Computed values

* Sc2GeSe4 [Fd-3m]: r2SCAN+rVV10 density 4.45 g/cm³, energy above competing phases 87 meV/atom, cohesive energy 4.71 eV/atom
* famatinite Cu₃SbS₄ [I-42m, #121]: r²SCAN density 4.72 g/cm³, energy above competing phases 15 meV/atom, cohesive energy 3.57 eV/atom, states at Fermi level 0.12 per eV per atom [measured: density 4.635 g/cm³ (famatinite, 300 K)]
* LaSc₂Se₄(130) slab [Cmcm, #63]: r²SCAN work function 3.1 eV
* Ca₃PdN(210) slab [Pm-3m, #221]: r²SCAN surface energy 0.8 J/m2
* MnRh [Pm-3m, #221], compare: elements: LDA volume in LDA 12.83 Å³ per atom, formation energy in LDA 0.092 eV per atom, largest moment on an atom in LDA 3.20 μB [measured: volume 14.20 Å³/atom (diffraction)]
* Cu₄Hg₈Ga₃RhS₁₆ [I-4, #82]: r²SCAN largest atomic moment 0.99 μB, magnetisation 0.03 T, size of the spin polarisation at Fermi level 99 %, lead of parallel spins over the best other order 10 meV per magnetic atom
* Ta₂W₃N₆ [P6₃/mcm, #193]: r²SCAN magnetic moment 0.0 μB/atom
* Tl2CuNbS4 [Fddd]: HSE06 calculated band gap 2.5 eV
* Sr₂Sc₂Sn₂O [I4/mmm, #139]: r2SCAN+rVV10 shear modulus 41 GPa, Young's modulus 100 GPa
* ZnMoN₂ [P6₃mc, #186], compare: mixture: LDA volume in LDA 10.12 Å³ per atom, formation energy in LDA -0.630 eV per atom
* NiSe [P42/m]: r2SCAN+rVV10 bulk modulus 109 GPa
* HfNb₆Mo₂ [C2/m, #12], temperature: 1600: PET-MAD, by classical dynamics at 300 K linear thermal expansion at 300 K in dynamics under a universal potential 5.5 10⁻⁶/K
* Fe₅Ir(100) slab [Cmmm, #65]: r²SCAN surface energy 2.5 J/m2
* AgBiOSe [P4/nmm]: HSE06 calculated least direct gap 1.44 eV
* strontium lanthanum gallate [P2₁2₁2₁, #19]: an estimate of Ce³⁺'s light (r2SCAN+U ΔSCF and a learned potential's force constants) estimated Stokes shift of Ce³⁺ 0.40 eV, estimated width of each of Ce³⁺'s two emission bands at 300 K 253 meV
* monoclinic silver(II) oxide(111) slab: r²SCAN work function 5.9 eV
* Sc₃Hf₄N₈ [C2/m, #12], point defect V_{N}×: r²SCAN change of the net moment by a vacancy 1 μB
* Hf6NiSb2 [P-62m]: r²SCAN shear modulus 78 GPa, Young's modulus 195 GPa
* scandium vanadate [Cmcm, #63]: HSE06 magnetic moment 0.0 μB/atom
* Zn5Se4S [R3m]: r2SCAN+rVV10 shear modulus 31 GPa, Young's modulus 80 GPa
* CuTaO₃ [R-3, #148]: r2SCAN+U formation energy -2.3 eV/atom
* MgTaIr₂ [I4/mmm, #139]: r²SCAN formation energy -0.7 eV/atom
* Ca₇In₃O₂(010) slab [Cmmm, #65]: RPBE adsorption energy of H by RPBE -0.60 eV
* Y₂ZrO₅ [Pnma, #62]: HSE06 calculated band gap 4.7 eV
* Ba₃SnO₄ [Pmn2₁, #31], point defect Cu_{Sn}: the study of a defect (r2SCAN, against HSE06's band edges) defect's formation energy in mid-gap, under the growth that favours it 1.18 eV
* K4Sn3Se8 [Ccce]: HSE06 calculated band gap 2.4 eV
* Pd₄Au₃In(114) slab [I4/mmm, #139]: RPBE (remark: on (114), next to Au, In and Pd) energy of O2's fragments side by side in RPBE -0.11 eV
* Chevrel-phase YMo₆Se₈: r²SCAN shear modulus 39 GPa, Young's modulus 100 GPa
* ZnInPSe(11-20) slab [R3m, #160]: r2SCAN+rVV10 ionization potential 5.7 eV
* ordered Ba₀.₈Sr₀.₂HfO₃ [R-3m, #166]: r²SCAN density 8.13 g/cm³, energy above competing phases 9 meV/atom, cohesive energy 7.02 eV/atom
* Ca2Pt7GaP3 [I-4m2]: r²SCAN density 12.27 g/cm³, energy above competing phases -2 meV/atom, cohesive energy 5.31 eV/atom, states at Fermi level 0.31 per eV per atom
* LaNi₃In₆(001) slab [Pmmn, #59]: the study of adsorption in BEEF-vdW (on RPBE's structures) spread of the adsorption energy of H over BEEF-vdW's ensemble 0.11 eV, spread of the adsorption energy of CO over BEEF-vdW's ensemble 0.14 eV, spread of the adsorption energy of H less that of CO over BEEF-vdW's ensemble 0.15 eV